First-principles data

When the Mg3Zn2CdO6 (10-10) surface (P31m) (14.9 Å film) is calculated with r²SCAN, the electron affinity is 3.9 eV.
Experiment gives ZrO2 (phase not stated) an electron affinity of 2.5 eV. We ran GGA-PBE on the t-zirconia (100) surface (9.0 Å film) and found that its electron affinity is 2.1 eV.
We ran PBE0@PBE on the Al2SeS (100) surface (Pmn21) (5.6 Å film) and found that its electron affinity is 3.8 eV.
We ran HSE06@PBE on the orthorhombic lead chloride (010) surface (6.7 Å film) and found that its electron affinity is 4.2 eV.
When a 2D slab of Bi4Sb2Se9 is calculated with r²SCAN, the electron affinity is 4.8 eV.
When a 2D slab of Sn4S7Se (Pm) (2 layers) is calculated with HSE (remark: doubtful), the electron affinity is 5.1 eV.
In experiments on SnO (P4/nmm), the electron affinity is 3.8 eV (printed film about 4 nm thick, UPS). When a 2D slab of alpha-tin monoxide (P4/nmm) (1 layer) is calculated with GGA-PBEsol, the electron affinity is 2.5 eV.
We ran GGA-PBE on the HZO (010) surface (Pmmn) (7.2 Å film) and found that its electron affinity is 2.3 eV.
We ran r²SCAN on a 2D slab of Mo4Te7Se (remark: doubtful) and found that its electron affinity is 4.0 eV.
When the Al5P2As3 (100) surface (I-4m2) (4.0 Å film) is calculated with r²SCAN+D4, the electron affinity is 3.5 eV.
When a 2D slab of SnSSe is calculated with HSE (remark: doubtful), the electron affinity is 5.0 eV.
In experiments on SnSe (orthorhombic (GeS-type, Pnma)), the electron affinity is 4.03 eV ((100) face, photoemission plus optical absorption). We ran r²SCAN+rVV10 on a sheet of alpha-SnSe (Pnma) (2 layers) and found that its electron affinity is 3.5 eV.